{"compound": "ZrAl2", "space_group": "Fd-3m", "method": "DFT (PBEsol)", "softest optical mode frequency at q = 0 (negative if unstable) [1/cm]": 160.4}
{"compound": "Hf3WO8", "space_group": "#65", "method": "DFT (PBE)", "volume per atom [Å^3/atom]": 12}
{"compound": "PbSb2O6", "space_group": "P-31m", "method": "r2SCAN meta-GGA", "volume per atom [Å^3/atom]": 15, "expt.": "volume = 14.54 Å³/atom (diffraction)"}
{"compound": "ordered In0.25Al0.75As", "space_group": "#215", "system": "+0.75% uniaxial strain along [001]", "method": "DFT (PBE)", "mass per unit volume [g cm⁻³]": 4.122, "average nearest-neighbor distance [Å]": 2.514, "smallest first-neighbour distance of indium [Å]": 2.639, "maximum first-shell In–neighbour separation r_max [Å]": 2.639, "mean lateral strain ε_lat [%]": -0.241}
{"compound": "Sb2Te3", "space_group": "#166", "system": "-1.5% biaxial strain in the (0001) plane", "method": "DFT-LDA", "volume per atom [Å^3/atom]": 31, "expt.": "unstrained Sb2Te3 (R-3m): volume = 31.97 Å³/atom (302 K, diffraction)"}
{"compound": "CdZn2Te3", "space_group": "#8", "system": "Cm order with 44% unlike pairs", "method": "Stillinger-Weber (force field)", "volume per atom [Å^3/atom]": 30}
{"compound": "TiSiTe", "system": "two-dimensional (2D) nanosheet", "method": "DFT (PBEsol)", "density of states within about 0.2 eV of the Fermi energy [states/eV per atom]": 0.406}
{"compound": "LuTaS4", "space_group": "#115", "method": "SevenNet-0 (machine-learned potential)", "remark": "without LO-TO splitting", "highest phonon wavenumber at q = 0 (without LO–TO splitting) [1/cm]": 374}
{"compound": "WAl5", "space_group": "#182", "method": "PET-OMat-S (machine-learned potential)", "volume per atom [Å^3/atom]": 15}
{"compound": "ordered Ge0.125Si0.875", "space_group": "#215", "system": "-3.6% biaxial strain in the (001) plane", "method": "DFT (PBEsol)", "energy relative to the unstrained structure [meV atom⁻¹]": 28.20, "⟨σ∥⟩ (tension positive) [GPa]": -6.230}
{"compound": "Er12Mn2Sn3", "space_group": "#139", "method": "DFT (PBE)", "volume per atom [Å^3/atom]": 27}
{"compound": "SnH2", "space_group": "I4/mmm", "method": "DFT (PBEsol)", "mass per unit volume [g cm⁻³]": 5.511, "average nearest-neighbor distance [Å]": 2.279, "a-axis lattice constant [Å]": 3.666, "c-axis lattice parameter [Å]": 5.414, "mean distance between the tin site and the 8 closest atoms [Å]": 2.279}
{"compound": "ErZnPb", "space_group": "#216", "system": "+3% biaxial strain in the (001) plane, other dimensions held", "method": "DFT (PBEsol)", "remark": "not the ground state", "calculated E_gap [eV]": 0.0}
{"compound": "MoSeTe", "system": "sheet", "method": "HSE06 hybrid DFT", "remark": "doubtful", "electron affinity χ [eV]": 4.0}
{"compound": "Ru2CoNiSi8", "space_group": "#12", "system": "+2% biaxial strain in the (001) plane", "method": "revPBE", "density of states within about 0.4 eV of the Fermi energy [states/eV per atom]": 0.238}
{"compound": "ordered CdSn0.5Si0.5N2", "space_group": "#7", "method": "DFT (PBE)", "smallest first-neighbour distance of cadmium [Å]": 2.241, "maximum first-shell Cd–neighbour separation r_max [Å]": 2.395}